DFT results

Compound	Space group	System	Method	Mn²⁺ photoluminescence (PL) energy [eV]
petedunnite (CaZnSi2O6)	-	ion: Mn2+	a hybrid's calculation of manganese's light (HSE06 ΔSCF on r2SCAN+U's structure, scaled to measurement)	1.75
orthorhombic Al1 Mg1 N1 O1	Pca2_1	-	a hybrid's calculation of manganese's light (HSE06 ΔSCF on r2SCAN+U's structure, scaled to measurement)	2.236
rock salt magnesium monosulfide	Fm-3m	-	a hybrid's calculation of manganese's light (HSE06 ΔSCF on r2SCAN+U's structure, scaled to measurement)	1.844
rhombohedral I1 Li1 Mg2 O6	R3	-	a hybrid's calculation of manganese's light (HSE06 ΔSCF on r2SCAN+U's structure, scaled to measurement)	1.654
zinc orthosilicate phase II	-	-	a hybrid's calculation of manganese's light (HSE06 ΔSCF on r2SCAN+U's structure, scaled to measurement)	2.296
orthorhombic B1 Ca1 O4 Y1	Pnma	-	a hybrid's calculation of manganese's light (HSE06 ΔSCF on r2SCAN+U's structure, scaled to measurement)	1.999
Cd4BeS5	I-4	-	a hybrid's calculation of manganese's light (HSE06 ΔSCF on r2SCAN+U's structure, scaled to measurement)	2.132
double perovskite Sr2CaTeO6	-	-	a hybrid's calculation of manganese's light (HSE06 ΔSCF on r2SCAN+U's structure, scaled to measurement)	2.277
farringtonite tribasic magnesium phosphate	P2_1/c	-	a hybrid's calculation of manganese's light (HSE06 ΔSCF on r2SCAN+U's structure, scaled to measurement)	1.998
orthorhombic Cd1 Mg1 S1 Se1	Pca2_1	-	a hybrid's calculation of manganese's light (HSE06 ΔSCF on r2SCAN+U's structure, scaled to measurement)	2.19
orthorhombic Ag1 Ga1 Mg2 S4	Pmn2_1	-	a hybrid's calculation of manganese's light (HSE06 ΔSCF on r2SCAN+U's structure, scaled to measurement)	2.104
pyroxene CaZnGe2O6	-	-	a hybrid's calculation of manganese's light (HSE06 ΔSCF on r2SCAN+U's structure, scaled to measurement)	1.873